First-principles data

- Cs2PbCl2Br2 [I4/mmm]: PET-OMat-S (machine-learned potential) atomic volume 43 Å³ per atom
- La2AsSb [P4/mmm]: PET-MAD-S 1.6 (machine-learned potential) atomic volume 32 Å³ per atom
- Ti10PdPt intermetallic [C2/m]: HSE06 atomic volume 16 Å³ per atom
- Y2Sc3SiTe5 [C2/m]: PBEsol atomic volume 27 Å³ per atom
- magnesium mercury sulfide Mg2HgS3 [Fdd2]: PBEsol atomic volume 23 Å³ per atom
- tin selenide Sn6Se5 [C2/m]: PBEsol atomic volume 26 Å³ per atom
- hexagonal perovskite barium nickelate: HISS+SOC atomic volume 13 Å³ per atom [measured: volume = 13.20 Å³/atom (diffraction)]
- W5Ag3 intermetallic [Immm]: PET-OMat-S (machine-learned potential) atomic volume 17 Å³ per atom
- LaPdAuAg intermetallic [R3m]: PET-OMat-S (machine-learned potential) atomic volume 23 Å³ per atom
- SrAu3Sn3 intermetallic [Pmmn]: SevenNet-0 (machine-learned potential) (remark: doubtful: it relaxed to a cell whose proportions differ from the given one's by over 8%) atomic volume 25 Å³ per atom
- AgCu intermetallic [P4/mmm]: r²SCAN+D4 atomic volume 14 Å³ per atom
- La5Ta2O12 [C2/m]: r2SCAN atomic volume 16 Å³ per atom